At the MACE-MPA-0 (machine-learned potential) level, CoNiCuAl3 in Pm shows a bulk modulus B of 162 GPa. According to MACE-MPA-0 (machine-learned potential), BaSr2Ta3O9 in P4/mmm has a bulk modulus B of 175 GPa. At the MACE-MPA-0 (machine-learned potential) level, Fe3Co3Pt2 in Pmmm shows a bulk modulus B of 197 GPa. At the SevenNet-l3i5 (machine-learned potential) level, Hf2GeSiO8 in I-4 shows a bulk modulus B of 226 GPa. According to DFT (r2SCAN), B2 ScPt in Pm-3m has a bulk modulus B of 152 GPa. At the PET-OMAD-S (machine-learned potential) level, In4Ga2N3As3 in Cm shows a bulk modulus B of 86 GPa. According to DFT (LDA), ZrN in P6_3/mmc has a bulk modulus B of 278 GPa. Experiment gives ZrN (Fm-3m) a bulk modulus of 248 GPa. According to r2SCAN+rVV10, Se in P3_121 has a bulk modulus B of 21 GPa. When it is measured, the bulk modulus is 9.1 GPa (hexagonal, 298 K). According to DFT (r2SCAN), LiPd2Sb in Fm-3m has a bulk modulus B of 113 GPa. At the MACE-MPA-0 (machine-learned potential) level, Au4AlGa3O8 in P-3m1 shows a bulk modulus B of 141 GPa. According to rev-vdW-DF2, LiPdGa2 in Fm-3m (at 5 GPa) has a bulk modulus B of 113 GPa. According to DFT (PBE), CaIn in Pm-3m has a bulk modulus B of 34 GPa. At the DFT (r2SCAN) level, Hg4Se3Te in P3m1 shows a bulk modulus B of 47 GPa. At the PET-OMat-S+D3(BJ) (machine-learned potential) level, In3PAs2 in P6_3mc shows a bulk modulus B of 55 GPa. At the PET-OMat-S (machine-learned potential) level, Ta2Ru3Al3 in Pmmm shows a bulk modulus B of 190 GPa. At the GFN1-xTB (tight binding) level, zincblende Si0.5Ge0.5 shows a bulk modulus B of 76 GPa. At the MACE-MPA-0+D3(BJ) (machine-learned potential) level, GeTeO4 in Cmmm shows a bulk modulus B of 175 GPa. According to AM05, SnSi3 in P-4m2 (on the lattice of GeSi3) has a bulk modulus B of 118 GPa. At the SevenNet-0 (machine-learned potential) level, Co2Ni3Cu3 in P4mm shows a bulk modulus B of 178 GPa. At the DFT (PBE) level, SnGe2Si3N8 in Pm shows a bulk modulus B of 160 GPa. According to SevenNet-0 (machine-learned potential), Mg5Cu2O7 in C2/m has a bulk modulus B of 164 GPa. At the rev-vdW-DF2 level, K2Pb2PSb in P3m1 shows a bulk modulus B of 21 GPa. At the SevenNet-0 (machine-learned potential) level, VGeSi in I4mm shows a bulk modulus B of 170 GPa. At the PET-OMat-S+D3(BJ) (machine-learned potential) level, SnOS in P2_13 shows a bulk modulus B of 104 GPa. According to PET-OMAD-S (machine-learned potential), Ga2AlP2As in P3m1 has a bulk modulus B of 75 GPa. According to SevenNet-l3i5 (machine-learned potential), VFeNiGe in F-43m has a bulk modulus B of 222 GPa. At the DFT (PBE) level, PtAg2 in Fm-3m (remark: doubtful: differences from other cells or methods may come from unequal k-meshes, smearings or other settings) shows a bulk modulus B of 92 GPa. According to DFT (r2SCAN), cubic CsGeI3 has a bulk modulus B of 20 GPa. According to DFT (PBEsol), CdSnO2 in P4/mmm has a bulk modulus B of 123 GPa. According to PBEsol+D3(BJ), GaIn3N4 in P-43m has a bulk modulus B of 154 GPa. At the DFT (PBE) level, YGaN2 in P3m1 shows a bulk modulus B of 118 GPa. According to AM05, Pd in Fm-3m has a bulk modulus B of 204 GPa. In the lab, it shows a bulk modulus of 195 GPa.